Simulation summary

Q: What does HSE06@PBE give for a (110) slab of ordered Mg0.5Zn0.5Te (Pmc21) (7.8 Å thick film)?
A: The calculated band gap is 2.86 eV.

Task: estimate the PBE result for ordered Sc2In0.5Ga0.5 (P-6m2).
Answer: V/N 22.0 Å³ per atom

Q: What does rev-vdW-DF2 give for a neutral S monovacancy (site 3 of 3) in ordered NbWS1.5Se2.5 (P3m1) (36-atom simulation cell) (remark: doubtful)?
A: The density of states within about 0.4 eV of the Fermi energy is 0.387 states/eV per atom.

Q: What does HSE06+D3(BJ) give for Ce incorporated on the Si sublattice (site 3 of 4) in Ge1 N4 Si2 (Pm) (1-in-8 replacement)?
A: The calculated largest gap near EF is 3.059 eV and the calculated energy gap between occupied and unoccupied states is 3.059 eV.

Task: estimate the r2SCAN+rVV10 result for Ge2 Sb2 Te5 (Cm) (remark: doubtful: it includes the strain energy of another functional's geometry).
Answer: formation energy from the elements -0.04 eV per atom
In experiments on Ge2 Sb2 Te5 (layered tetradymite-like, P-3m1), the formation enthalpy is -96.16 kJ/mol (298 K, silver-saturated, extrapolated from 455-505 K, EMF of galvanic cells).

Q: What does rSCAN give for zinc-blende CdTe (F-43m)?
A: The calculated minimum direct band gap is 1.191 eV.
Measurements on it find a band gap of 1.44 eV.

Task: estimate the SevenNet-0 (machine-learned potential) result for the (001) surface of Au (Fm-3m) (8.2 Å film).
Answer: surface energy γ 0.93 J/m2
In the lab, Au (Fm-3m) shows a mean surface energy of 1.35 J/m² (solid-vapor).

Task: estimate the r²SCAN result for Si incorporated on the P sublattice in α-BaSnP2O8 (Si doping level: 12.5%).
Answer: calculated largest gap near EF 4.284 eV and calculated energy gap between occupied and unoccupied states 0.468 eV
As measured, undoped BaSnP2O8 (C2/m) has an optical gap of 3.65 eV (UV absorption edge, UV-Vis absorption).

Task: estimate the PBE result for CdCuF4 (I4/mcm).
Answer: formation energy from the elements -1.85 eV per atom

Q: What does LDA give for a neutral Si monovacancy (site 2 of 2) in Nb1 Si4 Ti3 (Pmmm) (32-atom simulation cell)?
A: The density of states within about 0.4 eV of the Fermi energy is 0.640 states/eV per atom.

Task: estimate the MACE-MPA-0 (machine-learned potential) result for Br incorporated on the S sublattice (site 2 of 2) in Cd3 S1 Se1 Te1 (P3m1) (1-in-6 replacement).
Answer: ΔE_sub -0.02 eV

Q: What does SevenNet-l3i5 (machine-learned potential) give for Co2PtPdSi2 (P-4m2)?
A: The arithmetic mean of the Voigt and Reuss shear moduli is 55.89 GPa, the E_Hill is 152.1 GPa, the C11 is 268.4 GPa, the C12 is 162.7 GPa, the C13 is 128.9 GPa and the C33 is 266.4 GPa.

Task: estimate the r²SCAN result for neutral antisite Hf on the Zr sublattice in Hf1 O3 S1 Zr1 (Pmm2) (24-atom simulation cell).
Answer: calculated largest gap near EF 2.458 eV and calculated energy gap between occupied and unoccupied states 2.458 eV

Task: estimate the PBEsol result for TiNbGe4 (F222) (remark: without LO-TO splitting).
Answer: ω_max(Γ) 290 cm⁻¹

Q: What does r2SCAN+SOC give for a (111) slab of L12 Ag3In (7.3 Å thick film)?
A: The work function φ is 4.42 eV.

Q: What does RPBE give for a (010) slab of ordered W0.5Mo0.5Ge0.5Si1.5 (Amm2) (6.8 Å thick film)?
A: The density of states within about 0.2 eV of the Fermi energy is 0.638 states/eV per atom.